Compound; Symmetry; Case; Method; Remark; Result; experiment
hcp Pd; -; starting from hexagonal close packing; PW91; -; average volume per atom 15.4 Å^3/atom; Pd (Fm-3m): volume 14.71 Å³/atom (diffraction)
cubic CoFe; Pm3̄m; ε_[111] = +3%, uniaxial; WC; -; net spin moment 2.26 μB per atom; unstrained CoFe (Pm-3m): saturation moment per atom 2.4 μB (nearly complete atomic order)
orthorhombic Hf₂ZrTiO₈; C222; -; GGA-PBEsol; doubtful; reciprocal of the direction-averaged inverse hole effective mass 2.997 m_e; -
Ga4Te2SeS; Pm; -; MACE-MPA-0+D3(BJ) (machine-learned potential); -; lowest zone-center optical phonon frequency (negative if imaginary) 53.10 cm-1; -